Computed values

r²SCAN predicts that Ir4Zr3Ge4 (Immm, orthorhombic) has an electronic DOS in a window of about ±0.4 eV centered on the Fermi energy of 0.455 states/eV per atom.

LDA predicts that WNb2TaSe8 (P-6m2, hexagonal) has an electronic DOS in a window of about ±0.4 eV centered on the Fermi energy of 0.578 states/eV per atom.

HSE06 predicts that Al4AuCuHf6 (I4/mmm, tetragonal) has an electronic DOS in a window of about ±0.4 eV centered on the Fermi energy of 0.566 states/eV per atom.

BEEF-vdW gives ZrW3S8 (P-6m2, hexagonal) an electronic DOS in a window of about ±0.4 eV centered on the Fermi energy of 0.145 states/eV per atom.

GGA-PBEsol gives L10 NiFe (P4/mmm) (+1.5% uniaxial strain along [100]) (remark: not the ground state) an electronic DOS in a window of about ±0.4 eV centered on the Fermi energy of 1.278 states/eV per atom, a max. atomic spin moment m_s of 2.380 Bohr magnetons, a strain energy per atom of 1.944 meV per atom and an applied uniaxial stress (σ > 0 for tension) of 3.740 GPa. Experimentally, unstrained Fe0.5Ni0.5 (alloy, Fm-3m) has an ordered moment of 2.54 μB (single crystal, for Fe, 300 K, disordered, neutron scattering).

GGA-PBEsol predicts that CoIrZr2 (R-3m, rhombohedral) has an electronic DOS in a window of about ±0.4 eV centered on the Fermi energy of 0.754 states/eV per atom and a max. atomic spin moment m_s of 1.124 Bohr magnetons.

r²SCAN predicts that Cr3W6Ta2 (C2/m) has an electronic DOS in a window of about ±0.4 eV centered on the Fermi energy of 0.533 states/eV per atom.

HSE06 predicts that AlMnNb (P63/mmc, hexagonal) (↑↓↑↓ spin stacking of (0001) planes) has an electronic DOS in a window of about ±0.4 eV centered on the Fermi energy of 0.724 states/eV per atom, a max. atomic spin moment m_s of 4.011 Bohr magnetons and an energy relative to the FM-initialized state of 514.7 meV per Mn atom.

GGA-PBEsol gives Pt2Fe (I41/amd, tetragonal) (remark: not the ground state) an electronic DOS in a window of about ±0.4 eV centered on the Fermi energy of 1.060 states/eV per atom and a max. atomic spin moment m_s of 3.036 Bohr magnetons.

rev-vdW-DF2 gives NbHf3Se8 (P-6m2, hexagonal) (using the Mo3NbSe8 cell parameters) an electronic DOS in a window of about ±0.4 eV centered on the Fermi energy of 0.534 states/eV per atom.

HSEsol predicts that Ni9Co2Fe (P4/mmm, tetragonal) (at 8 GPa) has an electronic DOS in a window of about ±0.4 eV centered on the Fermi energy of 0.288 states/eV per atom, a spin polarisation in the vicinity of the Fermi level of -25.36 % and a max. atomic spin moment m_s of 3.414 Bohr magnetons.

LDA predicts that Al2Au5 (C2/c, monoclinic) (using the Cd5Al2 cell parameters) has an electronic DOS in a window of about ±0.4 eV centered on the Fermi energy of 0.347 states/eV per atom.

GGA-PBEsol gives MnLaGe (Pmmn, orthorhombic) (90° spin spiral) an electronic DOS in a window of about ±0.4 eV centered on the Fermi energy of 1.018 states/eV per atom, a max. atomic spin moment m_s of 2.542 Bohr magnetons and a ΔE vs. the calculation with initially parallel spins of 3.741 meV per Mn atom. In experiments on MnLaGe (P4/nmm), the ordered moment is 2.41 μB (for Mn, 280 K, neutron powder diffraction).

GGA-PBEsol gives Mn14CrCo (P4/mmm) (at 16 GPa) an electronic DOS in a window of about ±0.4 eV centered on the Fermi energy of 1.348 states/eV per atom.

r²SCAN predicts that SnIn3Ag12 (P4/mmm, tetragonal) has an electronic DOS in a window of about ±0.4 eV centered on the Fermi energy of 0.285 states/eV per atom.

r²SCAN predicts that Ga2In4N3As3 (P3m1, trigonal) (biaxial ε_∥ = +2.25%, (0001) plane) has an electronic DOS in a window of about ±0.4 eV centered on the Fermi energy of 0.111 states/eV per atom, a strain energy per atom of 9.005 meV per atom and a mean in-plane stress σ_∥ (positive = tensile) of 3.142 GPa.

vdW-DF-cx gives GaOsO4 (P21/c, monoclinic) (biaxial ε_∥ = +1%, (100) plane) an electronic DOS in a window of about ±0.4 eV centered on the Fermi energy of 0.556 states/eV per atom.

MS2 predicts that TiN (Pm-3m) has an electronic DOS in a window of about ±0.4 eV centered on the Fermi energy of 0.794 states/eV per atom.

OFR2 gives InIrSr (Pnma, orthorhombic) an electronic DOS in a window of about ±0.4 eV centered on the Fermi energy of 0.463 states/eV per atom.

GGA-PBEsol gives CuLa4O7 (C2/m, monoclinic) an electronic DOS in a window of about ±0.4 eV centered on the Fermi energy of 0.063 states/eV per atom.

HSE06 predicts that Y4Ir7Ge6 (Im-3m) has an electronic DOS in a window of about ±0.4 eV centered on the Fermi energy of 0.283 states/eV per atom.

GGA-PBEsol predicts that Ni4VZr2Si4 (Imm2, orthorhombic) has an electronic DOS in a window of about ±0.4 eV centered on the Fermi energy of 0.607 states/eV per atom, a spin polarisation in the vicinity of the Fermi level of 11.64 % and a max. atomic spin moment m_s of 0.686 Bohr magnetons.

LDA predicts that CuLi3Ir8Ge4 (I4/mmm, tetragonal) has an electronic DOS in a window of about ±0.4 eV centered on the Fermi energy of 0.323 states/eV per atom.

MS-B86bl predicts that Co9FeCr2N3 (P-3m1, trigonal) has an electronic DOS in a window of about ±0.4 eV centered on the Fermi energy of 0.592 states/eV per atom, a spin polarisation in the vicinity of the Fermi level of 8.94 % and a max. atomic spin moment m_s of 3.307 Bohr magnetons.

HSE12 gives BiIn5Au6 (R32, rhombohedral) (+4.5% uniaxial strain parallel to [1-100]) an electronic DOS in a window of about ±0.4 eV centered on the Fermi energy of 0.298 states/eV per atom and an applied uniaxial stress (σ > 0 for tension) of 1.985 GPa.

r²SCAN gives Y2Cu4As5 (I4/mmm) (+1.6% uniaxial strain along [110]) an electronic DOS in a window of about ±0.4 eV centered on the Fermi energy of 0.299 states/eV per atom, a strain energy per atom of 1.658 meV per atom and an applied uniaxial stress (σ > 0 for tension) of 1.649 GPa.

AM05 predicts that FeIr2Zn (R-3m) (spins up-up-down-down) (remark: doubtful) has an electronic DOS in a window of about ±0.4 eV centered on the Fermi energy of 0.829 states/eV per atom and a ΔE vs. the FM-start solution of 36.63 meV per Fe atom.

mBEEF predicts that NiCoPt10 (P2/m, monoclinic) (remark: not the ground state) has an electronic DOS in a window of about ±0.4 eV centered on the Fermi energy of 0.913 states/eV per atom, a spin polarisation in the vicinity of the Fermi level of -12.64 % and a max. atomic spin moment m_s of 2.305 Bohr magnetons.

HISS gives Pt7Nb6 (R-3m, rhombohedral) an electronic DOS in a window of about ±0.4 eV centered on the Fermi energy of 0.638 states/eV per atom.

r²SCAN predicts that PtCo6Ge4 (P3m1, trigonal) has an electronic DOS in a window of about ±0.4 eV centered on the Fermi energy of 0.659 states/eV per atom, a spin polarisation in the vicinity of the Fermi level of -39.73 % and a max. atomic spin moment m_s of 1.917 Bohr magnetons.

r²SCAN predicts that CuMoNbTi (Pmmm, orthorhombic) (biaxial ε_∥ = +0.5%, (001) plane) has an electronic DOS in a window of about ±0.4 eV centered on the Fermi energy of 0.839 states/eV per atom, a strain energy per atom of 0.549 meV per atom and a mean in-plane stress σ_∥ (positive = tensile) of 1.259 GPa.

GGA-PBEsol predicts that Co4Sc5Sb (P4/mmm, tetragonal) (↑↓↑↓ spin stacking of (110) planes) has an electronic DOS in a window of about ±0.4 eV centered on the Fermi energy of 0.567 states/eV per atom, a spin polarisation in the vicinity of the Fermi level of 2.79 % and a relative energy (reference: run with ferromagnetic initial moments) of -3.43 meV per Co atom.